First-principles data

r²SCAN predicts that ScSe (space group Fm-3m) (on the lattice of ScS) has an elastic constant C44 of 29.45 GPa, a Drude plasma energy (mean over directions) of 6.760 eV, a resistivity times mean free path, ρλ (mean over directions) of 8.849 10⁻¹⁶ Ω m² and a Poisson's ratio (Hill average) of 0.318.

PET-OMAD-S (machine-learned potential) gives rhombohedral Cd1 F6 Sn1 (space group R-3, rhombohedral) an elastic constant C44 of 26.75 GPa, a Poisson's ratio (Hill average) of 0.126, a longitudinal speed of sound in a polycrystal of 2.737 km/s, a transverse speed of sound in a polycrystal of 1.790 km/s and an elastic Debye temperature of 233.7 K.

PBEsol gives CsCl-type HfRu an elastic constant C44 of 86.18 GPa, a Drude plasma energy (mean over directions) of 4.398 eV, a resistivity times mean free path, ρλ (mean over directions) of 21.08 10⁻¹⁶ Ω m², a Poisson's ratio (Hill average) of 0.289, a longitudinal speed of sound in a polycrystal of 5.013 km/s and a transverse speed of sound in a polycrystal of 2.729 km/s.

PET-OMat-S (machine-learned potential) gives tetragonal Ag1 Cu2 Ni1 (space group P4/mmm, tetragonal) an elastic constant C44 of 77.37 GPa, a Poisson's ratio (Hill average) of 0.350, a longitudinal speed of sound in a polycrystal of 4.668 km/s, a transverse speed of sound in a polycrystal of 2.241 km/s and an elastic Debye temperature of 319.3 K.

PET-OMat-S (machine-learned potential) gives trigonal C1 Hf1 N2 Nb2 (space group P-3m1, trigonal) an elastic constant C44 of 152.3 GPa, a Poisson's ratio (Hill average) of 0.272, a longitudinal speed of sound in a polycrystal of 6.402 km/s, a transverse speed of sound in a polycrystal of 3.581 km/s and an elastic Debye temperature of 526.0 K.

PBEsol gives cubic In1 Li2 Mg1 (space group Fm-3m, cubic) an elastic constant C44 of 44.09 GPa and a Poisson's ratio (Hill average) of 0.214.

As measured, CoAl (Pm-3m) has a Debye temperature of 630 K (calorimetric, adiabatic low-temperature calorimetry). LDA gives B2 CoAl (space group Pm-3m) an elastic constant C44 of 161.9 GPa, a Poisson's ratio (Hill average) of 0.247, a longitudinal speed of sound in a polycrystal of 7.561 km/s, a transverse speed of sound in a polycrystal of 4.383 km/s and an elastic Debye temperature of 654.4 K.

When Cu1 Y1 (Pm-3m) is measured, the C44 is 31.9 GPa and the Poisson's ratio is 0.3 (from measured elastic constants). r²SCAN predicts that cubic Cu1 Y1 (space group Pm-3m, cubic) has an elastic constant C44 of 37.19 GPa, a Drude plasma energy (mean over directions) of 5.356 eV, a resistivity times mean free path, ρλ (mean over directions) of 11.28 10⁻¹⁶ Ω m², a Poisson's ratio (Hill average) of 0.286, a longitudinal speed of sound in a polycrystal of 4.521 km/s and a transverse speed of sound in a polycrystal of 2.474 km/s.

PBEsol gives Ga2NAs (space group P-4m2) an elastic constant C44 of 68.77 GPa, a Poisson's ratio (Hill average) of 0.300, a Vickers hardness (empirical estimate) of 7.319 GPa, a longitudinal speed of sound in a polycrystal of 5.419 km/s, a transverse speed of sound in a polycrystal of 2.896 km/s and an elastic Debye temperature of 379.0 K.

SevenNet-l3i5 (machine-learned potential) gives Ti2VCN2 (space group I4mm) an elastic constant C44 of 116.7 GPa, a Poisson's ratio (Hill average) of 0.270, a longitudinal speed of sound in a polycrystal of 9.131 km/s, a transverse speed of sound in a polycrystal of 5.128 km/s and an elastic Debye temperature of 801.6 K.

PET-OMAD-S (machine-learned potential) predicts that scheelite-type HfGeO4 has an elastic constant C44 of 77.75 GPa, a Poisson's ratio (Hill average) of 0.318, a longitudinal speed of sound in a polycrystal of 6.450 km/s, a transverse speed of sound in a polycrystal of 3.334 km/s and an elastic Debye temperature of 512.1 K.

PET-OMAD-S (machine-learned potential) predicts that trigonal Ga1 In1 N3 Sc1 (space group P3m1, trigonal) has an elastic constant C44 of 87.17 GPa, a Poisson's ratio (Hill average) of 0.293, a longitudinal speed of sound in a polycrystal of 6.842 km/s, a transverse speed of sound in a polycrystal of 3.703 km/s and an elastic Debye temperature of 552.5 K.